{"formula": "orthorhombic manganese dioxide (MnO2)", "sg": "#58", "xc": "DFT (PBEsol)", "density of states within about 0.2 eV of the Fermi level [states/eV per atom]": 0.236, "largest spin moment on one atom [μB]": 2.423, "experiment": "MnO2 (rutile, P42/mnm): ordered moment 2.34 μB (for Mn, neutron scattering)"}
{"formula": "AlSb", "sg": "F-43m", "case": "+3% biaxial strain in the (001) plane", "xc": "HSE06@PBE", "calculated smallest direct gap [eV]": 1.669, "experiment": "unstrained AlSb (F-43m): smallest direct gap 2.21 eV (298 K)"}
{"formula": "rhombohedral ordered Ga0.4Al0.6N", "sg": "#160", "case": "strained +1.5% in shear between [11-20] and [1-100]", "xc": "DFT (PBEsol)", "mean electron effective mass [m_e]": 0.24}
{"formula": "tetragonal N2 Sc1 Y1", "sg": "#123", "case": "constrained to the ScInN2 lattice", "xc": "MACE-MPA-0 (machine-learned potential)", "shear modulus (Hill average) [GPa]": 162.6, "Young's modulus (Hill average) [GPa]": 395.5, "elastic constant C11 [GPa]": 455.2, "elastic constant C12 [GPa]": 148.8, "elastic constant C13 [GPa]": 106.4, "elastic constant C33 [GPa]": 460.8}
{"formula": "rhombohedral IGZO (InGaZnO4)", "sg": "#160", "case": "+2% isotropic strain within the (0001) plane", "xc": "DFT (r2SCAN)", "calculated smallest direct gap [eV]": 1.747, "experiment": "unstrained InGaZnO4 (R-3m): band gap 3.27 eV (powder, optical gap)"}
{"formula": "Ti2Te2P", "case": "sheet", "xc": "DFT (r2SCAN)", "work function [eV]": 5.02}
{"formula": "cubic Co2 W1", "sg": "#227", "xc": "WC", "remark": "doubtful: the smearing may have much effect on the result", "net magnetic moment [μB/atom]": 0.00}
{"formula": "monoclinic As1 Bi1 In3 P1", "sg": "#6", "xc": "DFT (PBE)", "shortest distance from Bi to its first shell of neighbours [Å]": 2.871, "longest distance from Bi to its first shell of neighbours [Å]": 2.915}